ScGe3O6H3 (R3m) (at 1.5 GPa) was studied in BLYP, where its calculated smallest direct gap equals 2.288 eV.

Within mBJ, beta-SnSe (Cmcm) (+2% uniaxial strain along [001]) is found to have a calculated smallest direct gap of 0.773 eV. In experiments on unstrained SnSe (orthorhombic (GeS-type, Pnma)), the smallest direct gap is 1.07 eV (single crystal, 20 K, photoreflectance).

Within HSE06, monoclinic Ba2Bi2O7 (barium bismuth oxide) (No. 12) (-3.6% biaxial strain in the (010) plane, other dimensions held) is found to have a calculated smallest direct gap of 3.010 eV.

orthorhombic As1 Ca1 Mg1 P1 Sr1 (No. 36) (+3.6% biaxial strain in the (100) plane, other dimensions held) was studied in HSE06, where its calculated smallest direct gap equals 1.913 eV, its energy relative to the unstrained structure equals 19.86 meV/atom and its half-trace of the in-plane stress tensor (compression negative) equals 3.256 GPa.

tetragonal O4 Se1 Zn1 (No. 88) (+1.5% uniaxial strain along [100], other dimensions held) was studied in HSE06+D3(BJ), where its calculated smallest direct gap equals 4.293 eV and its optical transition energy (median) equals 11.28 eV.

triclinic C8H10N14O4 (No. 2) (+2% biaxial strain in the (001) plane, other dimensions held) was studied in HSE06+D3, where its calculated smallest direct gap equals 3.505 eV.

Within HSE06, Cu2CdHfSe4 (I-42m) (+0.5% uniaxial strain along [001]) is found to have a calculated smallest direct gap of 2.123 eV, an energy relative to the unstrained structure of 0.044 meV/atom and a σ (uniaxial, tension positive) of 0.163 GPa.

Within MS-PBEl, BaZnO2 (P3121) (-1% uniaxial strain along [0001]) is found to have a calculated smallest direct gap of 2.782 eV.

Mo15Sn2Se19 (R-3c) (-3% biaxial strain in the (0001) plane) was studied in CAM-B3LYP, where its calculated smallest direct gap equals 2.416 eV, its energy relative to the unstrained structure equals 8.432 meV/atom and its half-trace of the in-plane stress tensor (compression negative) equals -1.973 GPa.

Within HSE06, rhombohedral Br1 I1 Na2 (No. 166) is found to have a calculated smallest direct gap of 4.347 eV and a structural energy difference relative to the Imma form of -4.85 meV/atom.

Within HSE06+D3(BJ), monoclinic C6HF5O (No. 9) (-1% uniaxial strain along [100]) is found to have a calculated smallest direct gap of 4.350 eV, an energy relative to the unstrained structure of 0.004 meV/atom and a σ (uniaxial, tension positive) of -0.003 GPa.

CdI2-type MgI2 was studied in GW (G0W0 from LDA), where its calculated smallest direct gap equals 5.267 eV.

Ta3NbO10 (Cm) (+1.6% biaxial strain in the (001) plane, other dimensions held) was studied in HSE06, where its calculated smallest direct gap equals 3.218 eV, its energy relative to the unstrained structure equals 12.65 meV/atom and its half-trace of the in-plane stress tensor (compression negative) equals 9.293 GPa.

Within HSE06, trigonal CsTlZn2Sb2 (cesium thallium zinc antimonide) (No. 164) is found to have a calculated smallest direct gap of 0.783 eV.

triclinic C4H6N2S4 (No. 2) (at 1 GPa) was studied in LDA, where its calculated smallest direct gap equals 1.026 eV.

rhombohedral Cd1 Ga1 S1 Sb1 (No. 160) (+3% biaxial strain in the (11-20) plane) was studied in r2SCANh, where its calculated smallest direct gap equals 0.518 eV.

monoclinic Ge3 O8 Sn2 (No. 12) was studied in DD-RSH-CAM, where its calculated smallest direct gap equals 5.617 eV.

trigonal Ca2SnTe3 (calcium tin telluride) (No. 164) was studied in LDA, where its calculated smallest direct gap equals 1.167 eV.

monoclinic C8H2Cl4O4 (No. 12) was studied in evGW0@r2SCAN, where its calculated smallest direct gap equals 6.503 eV.

Within r²SCAN, monoclinic Bi2WO6 (bismuth tungsten oxide) (No. 12) (-4.5% uniaxial strain along [010]) is found to have a calculated smallest direct gap of 2.517 eV.

Within rVV10, monoclinic C2 Mg1 N2 Se2 (No. 14) is found to have a calculated smallest direct gap of 3.018 eV.

hexagonal Rb4KNaSb2 (rubidium potassium sodium antimonide) (No. 187) was studied in B1WC, where its calculated smallest direct gap equals 0.901 eV.

Within GW (G0W0 from PBEsol), tetragonal In2PbF4 (indium lead fluoride) (No. 139) is found to have a calculated smallest direct gap of 3.244 eV and an optical transition energy (median) of 5.349 eV.

Within HSE06, Cd2Zn3S3Te2 (R3m) is found to have a calculated smallest direct gap of 1.271 eV.

Within HSE06, Cs2GaH4F (P4/mmm) (on the lattice of Cs2AlH4F) is found to have a calculated smallest direct gap of 2.746 eV and an optical transition energy (median) of 9.654 eV.

monoclinic RuO4 (ruthenium oxide) (No. 15) (at 1.5 GPa) was studied in HSE06+D3, where its calculated smallest direct gap equals 3.808 eV and its optical transition energy (median) equals 6.918 eV.

Within LDA, triclinic C6H4F8N2O6 (No. 2) is found to have a calculated smallest direct gap of 4.267 eV.

Al4PAsSb2 (Amm2) (at 1 GPa) was studied in HSE06, where its calculated smallest direct gap equals 1.286 eV.

tetragonal Pb6CdS7 (lead cadmium sulfide) (No. 139) (+0.5% biaxial strain in the (001) plane) was studied in HSE06, where its calculated smallest direct gap equals 1.267 eV.

Within HSE06, orthorhombic ScTiO3 (scandium titanium oxide) (No. 31) is found to have a calculated smallest direct gap of 1.012 eV.

Within HSE06+D3, monoclinic CHN5O3 (No. 9) (-0.8% uniaxial strain along [001]) is found to have a calculated smallest direct gap of 4.878 eV.

Within revTPSS, tetragonal C4 Ge1 Hf4 Sn1 (No. 82) (on the lattice of GeTa4C4Sn) is found to have a calculated smallest direct gap of 0.408 eV.